| Formula | Space group | System | observed | Method | Remark | Result |
|---|---|---|---|---|---|---|
| Ag$_3$Zn$_3$Si$_2$ | Pmm2 | - | - | DFT (PBE) | - | cell volume per atom 16.3 Å³ per atom |
| Cd$_3$Ga$_8$ | Immm | - | - | rev-vdW-DF2 | doubtful: it includes the strain energy of another functional's geometry | formation energy 0.09 eV atom⁻¹ |
| RuSi$_2$ | Fm$\bar{3}$m | - | - | DFT (PBE) | - | cell volume per atom 15.3 Å³ per atom |
| WTiN | Pmn2$_1$ | - | - | DFT (PBE) | doubtful: it includes the strain energy of another functional's geometry | formation energy -0.82 eV atom⁻¹ |
| ordered AlP$_{0.4}$As$_{0.6}$ | R3m | - | - | DFT (PBEsol) | - | directional harmonic mean hole mass ⟨1/m$_h$*⟩⁻¹ 0.302 m_0 |
| zinc-blende Si$_{0.5}$Ge$_{0.5}$ | - | - | - | DFT (PBEsol) | - | total-energy difference E − E_Cm 7.41 meV per atom |
| ordered Hf$_{0.5}$Ti$_{0.5}$O$_2$ | R$\bar{3}$m | - | Hf0.5Ti0.5O2 (Pbcn): density = 7.21 g/cm³ | r2SCAN meta-GGA | - | a 3.500 Å; c lattice constant 16.88 Å; calculated density 8.079 g/cm3; avg. NN distance r$_{NN}$ 2.098 Å |
| NiIn2O4 | Fd-3m | - | - | r2SCAN meta-GGA | - | calculated density 6.622 g/cm3; avg. NN distance r$_{NN}$ 2.055 Å; a 8.908 Å; Ni-site bond length averaged over the 4 nearest neighbours 2.003 Å |
| ordered Sc$_{0.5}$In$_{0.5}$N | R$\bar{3}$m | +0.8% [0001] uniaxial strain | - | DFT (PBEsol) | - | CBM effective mass 0.68 m_0 |
| BaCl$_2$ | Pnma | - | a = 7.878, b = 4.731, c = 9.415 Å (diffraction, on the paper's own axes), density = 3.9 g/cm³ (given as relative density) | DFT (PBEsol) | - | a 7.762 Å; lattice constant b 4.675 Å; c lattice constant 9.331 Å; calculated density 4.085 g/cm3; avg. NN distance r$_{NN}$ 3.079 Å; minimum first-shell coordination distance d$_{min}$ of Ba 3.030 Å |
| A15 Mo$_3$Ga | Pm$\bar{3}$n | pressurized to 3 GPa | Mo3Ga (A15, Pm-3n) at ambient pressure: band gap = 0 eV (a metal, no gap) | DFT (PBEsol) | - | computed band gap 0.00 eV |
| CaPbHfTiO$_6$ | P$\bar{4}$2$_1$m | - | - | DFT (PBE) | - | computed band gap 1.94 eV |